K4Nb6O17 (Pna21)
functional: PBE0
volume: 15.6 Å³ per atom
lab value: volume = 15.55 Å³/atom (diffraction)

mixed-valence perovskite CsAuI₃
functional: PBEsol
volume: 39.6 Å³ per atom
lab value: volume = 41.49 Å³/atom (297 K, diffraction)

orthorhombic CaSnO₃
functional: HSE06+D3
volume: 12.0 Å³ per atom
lab value: volume = 12.42 Å³/atom (diffraction)

Gd₃Ga₅O₁₂ (Ia-3d)
functional: revPBE+D3
volume: 12.0 Å³ per atom
lab value: volume = 11.87 Å³/atom (diffraction)

BaFe₂Se₃ (Pnma)
functional: r2SCAN+D3
volume: 24.8 Å³ per atom
lab value: volume = 24.50 Å³/atom (5 K, diffraction)

ε-FeSi (P2₁3)
functional: r²SCAN
volume: 11.0 Å³ per atom

BaV₂O₅(SeO₃) (Pnma)
functional: r2SCAN0
volume: 14.0 Å³ per atom
lab value: volume = 14.02 Å³/atom (296 K, diffraction)

LuAu₂ (I4/mmm)
functional: PBEsol
volume: 19.3 Å³ per atom

BiSeI (Pnma)
functional: PBEsol
volume: 32.0 Å³ per atom
lab value: volume = 32.34 Å³/atom (293 K, diffraction)

tetragonal γ-LiAlO₂
functional: LAK
volume: 10.5 Å³ per atom
lab value: volume = 10.43 Å³/atom (345 K, diffraction)

δ-TaN
functional: revPBE+D3
volume: 10.4 Å³ per atom
lab value: TaN (P6/mmm): volume = 11.28 Å³/atom (diffraction)

WB₄ (P6₃/mmc)
functional: RPBE
volume: 8.4 Å³ per atom